{"formula": "rhombohedral BaO3Ti", "sg": "R3m, rhombohedral", "case": "+3% uniaxial strain parallel to [0001]", "experiment": "unstrained BaO3Ti (R3m): volume = 12.83 Å³/atom (diffraction)", "xc": "SevenNet-0 (machine-learned potential)", "volume [Å³ per atom]": 13.9}
{"formula": "Cd2MgS2Se", "sg": "P3m1, trigonal", "xc": "GGA-PBE", "volume [Å³ per atom]": 26.3}
{"formula": "ordered Ge0.2Si0.8C", "sg": "R3m, rhombohedral", "case": "pressurized to 1.5 GPa", "xc": "GFN1-xTB (tight binding)", "density of states within about 0.2 eV of the Fermi level [states/eV per atom]": 0.190}
{"formula": "BeNa2O4Si", "sg": "Pc, monoclinic", "xc": "GGA-PBE", "remark": "doubtful: it includes the strain energy of another functional's geometry", "formation energy [eV per atom]": -2.40}
{"formula": "rock-salt InN", "sg": "Fm-3m, cubic", "case": "lattice fixed to that of ScN", "experiment": "unstrained InN (rocksalt, Fm-3m): bulk modulus = 170 GPa", "xc": "vdW-DF2", "bulk modulus [GPa]": 255}
{"formula": "Bi3PPt2", "sg": "P21, monoclinic", "xc": "GGA-PBE", "remark": "doubtful: it includes the strain energy of another functional's geometry", "formation energy [eV per atom]": -0.21}
{"formula": "Se4SnZr", "case": "nanosheet, uniaxially strained in-plane by +1.2%, normal to a shortest lattice vector", "xc": "LDA", "density of states within about 0.2 eV of the Fermi level [states/eV per atom]": 0.194, "energy relative to the unstrained cell [meV/atom]": 0.764, "uniaxial stress, positive in tension [N/m]": 0.625}
{"formula": "S2SeTeTi2", "case": "nanosheet, lattice fixed to that of Zr2S2SeTe", "xc": "HSE06", "computed smallest direct gap [eV]": 0.398}
{"formula": "Ga3PAs2", "sg": "P3m1", "case": "at 6 GPa", "xc": "GFN1-xTB (tight binding)", "volume [Å³ per atom]": 21.6}
{"formula": "HfS2", "case": "nanosheet, +2.25% in-plane biaxial strain", "xc": "SevenNet-0 (machine-learned potential)", "lowest optical phonon at the zone centre (negative if imaginary) [cm⁻¹]": 135.1}
{"formula": "AsNbPTa", "sg": "Imm2, orthorhombic", "case": "+1.5% uniaxial strain parallel to [100]", "xc": "PET-MAD-S 1.6 (machine-learned potential)", "energy relative to the unstrained cell [meV/atom]": 2.605, "uniaxial stress, positive in tension [GPa]": 3.346}
{"formula": "SnSi4C5", "sg": "R3m", "case": "+3% biaxial strain in the (0001) plane", "xc": "GGA-PBEsol", "lattice constant a [Å]": 3.269, "lattice constant c [Å]": 38.94, "density [g/cm³]": 4.026, "mean distance to the nearest neighbour [Å]": 1.913, "shortest distance from Si to its first shell of neighbours [Å]": 1.860, "longest distance from Si to its first shell of neighbours [Å]": 1.981}
{"formula": "BrFLi", "sg": "I4/mmm, tetragonal", "xc": "SevenNet-l3i5 (machine-learned potential)", "remark": "doubtful: it relaxed to a cell whose proportions differ from the given one's by over 8%; without LO-TO splitting", "highest zone-center phonon frequency [cm⁻¹]": 446}
{"formula": "Co4In9La11", "sg": "Cmmm, orthorhombic", "xc": "GGA-PBE", "formation energy [eV per atom]": -0.42}
{"formula": "CdTe", "sg": "P63/mmc, hexagonal", "xc": "GGA-PBEsol", "remark": "doubtful", "density of states within about 0.4 eV of the Fermi level [states/eV per atom]": 0.218}
{"formula": "cubic PbTiO3", "sg": "Pm-3m", "case": "started as Pm-3m", "experiment": "PbTiO3 (distorted CaTiO3 type, P4mm): formation enthalpy = -286.5 kcal/mol (298 K)", "xc": "MACE-MPA-0 (machine-learned potential)", "formation energy [eV per atom]": -2.43}
{"formula": "SnGe", "sg": "P3m1", "xc": "GGA-PBEsol", "formation energy [eV per atom]": 0.08}
{"formula": "Nb3O8Zr", "sg": "Cmmm, orthorhombic", "case": "+1.2% equibiaxial strain in (010)", "xc": "r²SCAN", "energy relative to the unstrained cell [meV/atom]": 5.037, "mean in-plane stress, positive in tension [GPa]": 6.333}
{"formula": "ordered Hf0.5Ti0.5O2", "sg": "Pc, monoclinic", "case": "+1% uniaxial strain parallel to [100]", "xc": "GGA-PBE", "volume [Å³ per atom]": 11.1}
{"formula": "GePdW", "sg": "P-62m, hexagonal", "xc": "LDA", "volume [Å³ per atom]": 14.6}
{"formula": "Ga2Al4AsPSb4", "sg": "P3m1", "case": "-1.6% biaxial strain in the (0001) plane", "xc": "GGA-PBE", "lattice constant a [Å]": 4.191, "lattice constant c [Å]": 21.05, "density [g/cm³]": 4.358, "mean distance to the nearest neighbour [Å]": 2.543, "shortest distance from As to its first shell of neighbours [Å]": 2.492, "longest distance from As to its first shell of neighbours [Å]": 2.535}
{"formula": "ordered In0.5Ga0.5S", "sg": "P-6m2, hexagonal", "xc": "PBE+D3", "remark": "doubtful: it includes the strain energy of another functional's geometry", "formation energy [eV per atom]": -0.64}
{"formula": "CN5Ta6", "sg": "P2/m, monoclinic", "xc": "r²SCAN", "density [g/cm³]": 14.96, "mean distance to the nearest neighbour [Å]": 2.178, "lattice constant a [Å]": 5.413, "lattice constant b [Å]": 3.117, "lattice constant c [Å]": 7.681, "β of the conventional cell [°]": 90.13}
{"formula": "double perovskite MgO6Sr2W", "sg": "I4/m, tetragonal", "case": "-2.4% equibiaxial strain in (001)", "xc": "SevenNet-0 (machine-learned potential)", "energy relative to the unstrained cell [meV/atom]": 9.480, "mean in-plane stress, positive in tension [GPa]": -5.047}
{"formula": "CuZnAlAs2", "sg": "Pmmm", "xc": "PBE+D3(BJ)", "volume [Å³ per atom]": 19.1}
{"formula": "HfZrO4", "sg": "P-4m2", "case": "at 12 GPa", "xc": "PET-OMat-S (machine-learned potential)", "volume [Å³ per atom]": 10.7}
{"formula": "H4CoO2BrCl", "sg": "Cm", "case": "no spin", "xc": "LDA+U", "remark": "doubtful: it relaxed to a cell whose proportions differ from the given one's by over 8%", "volume [Å³ per atom]": 10.7}
{"formula": "CdFHO", "sg": "P63mc, hexagonal", "xc": "GW (G₀W₀@PBE)", "computed band gap [eV]": 4.23}
{"formula": "calcite-type BGaO3", "xc": "GGA-PBEsol", "formation energy [eV per atom]": -2.20}
{"formula": "α-Co", "sg": "P63/mmc, hexagonal", "case": "+3.6% equibiaxial strain in (0001)", "experiment": "unstrained Co (P63/mmc): volume = 11.08 Å³/atom (diffraction)", "xc": "EAM (force field)", "volume [Å³ per atom]": 11.7}
{"formula": "La2Mn2O3Se2", "sg": "I4/mmm, tetragonal", "case": "-2% uniaxial strain parallel to [100]", "experiment": "unstrained La2Mn2O3Se2 (I4/mmm): optical gap = 1.38 eV (powder, absorption onset)", "xc": "GGA-PBEsol", "remark": "doubtful: the gap is so narrow that the bands may be crossed or inverted", "computed band gap [eV]": 0.04}
{"formula": "Ge2SrZn2", "sg": "I4/mmm, tetragonal", "experiment": "a = 4.37, c = 10.61 Å", "xc": "r²SCAN", "lattice constant a [Å]": 4.386, "lattice constant c [Å]": 10.55, "density [g/cm³]": 5.953, "mean distance to the nearest neighbour [Å]": 2.720}